Cd1 Mn1 Te2 (R3m) (spins alternating (10-11) planes) was studied in PBE, where its calculated energy gap equals 1.3 eV. Measurements on Cd1 Mn1 Te2 (alloy, F-43m) find a band gap of 2.1 eV (293 K, optical absorption edge).
Within PBE+D3(BJ), I-AuBr (I41/amd) (+3% biaxial strain in the (001) plane, other dimensions held) (remark: doubtful) is found to have an average nearest-neighbor distance of 2.455 Å, a shortest Au–neighbor distance in the first coordination shell of 2.455 Å and a distance from Au to its farthest first-shell neighbor of 2.455 Å.
Mg1 O3 Zn2 (Imm2) was studied in RPBE, where its average electron effective mass equals 0.25 m0.
Within PBEsol, inverse perovskite Ba$_{3}$PbO is found to have an average volume per atom of 32 Å³ per atom. When Ba3PbO (Pm-3m) is measured, the volume is 32.54 Å³/atom (diffraction).
Cd1 Cl2 F2 K2 (I4/mmm) was studied in PBEsol, where its harmonic average of the effective mass of holes over crystal directions equals 0.704 m0.
Ge1 Mg2 O6 Si1 (R3) (+0.5% biaxial strain in the (0001) plane) was studied in LDA, where its average volume per atom equals 9 Å³ per atom.
Within revTPSS, WVC2 (Pmm2) (+3% biaxial strain in the (001) plane) is found to have a calculated energy gap of 0.0 eV.
SnCuPF (P4/mmm) was studied in SCAN, where its DOS within ~0.2 eV of E$_{F}$ equals 0.132 states/eV per atom.
Within PBEsol, Mg2 S1 Se1 (R3m) is found to have a density ρ of 2.730 g cm⁻³, an average nearest-neighbor distance of 2.478 Å, a lattice parameter a of 4.092 Å, a cell length c of 20.09 Å and an average Mg-site bond length (4 nearest neighbors) of 2.509 Å.
Within PET-MAD-S 1.6 (machine-learned potential), Hf1 O4 Zr1 (P$\bar{4}$m2) (+1% biaxial strain in the (001) plane) (remark: without LO-TO splitting) is found to have a maximum zone-center phonon frequency (no LO-TO splitting) of 648 cm^-1.
Within SevenNet-l3i5 (machine-learned potential), Mg2 O6 Sn1 Zr1 (P4/mmm) is found to have a lowest optical-branch frequency at the BZ center (negative for an imaginary mode) of -293.7 cm^-1.
Mg1 S1 Se1 Zn1 (P3m1) (+1.6% uniaxial strain along [0001]) was studied in PBEsol, where its static dielectric constant ε$_{0}$ equals 8.
Hf1 O2 Pb1 S1 (P4/mmm) was studied in rev-vdW-DF2 (remark: doubtful), where its harmonic average of the effective mass of holes over crystal directions equals 1.751 m0.
Within PBEsol, Cu6 S4 Se1 Te1 (P3m1) is found to have a density ρ of 5.364 g cm⁻³, an average nearest-neighbor distance of 2.249 Å, a lattice parameter a of 3.685 Å and an average Cu-site bond length (4 nearest neighbors) of 2.300 Å.
dhcp Co was studied in MACE-MPA-0 (machine-learned potential), where its relative total energy (I4/mmm phase taken as zero) equals -80.57 meV atom⁻¹.
Within GW (G0W0@PBE), Al3 N4 Sc1 (Pm$\bar{3}$m) (+1% uniaxial strain along [110]) is found to have a calculated minimum vertical band gap of 3.488 eV.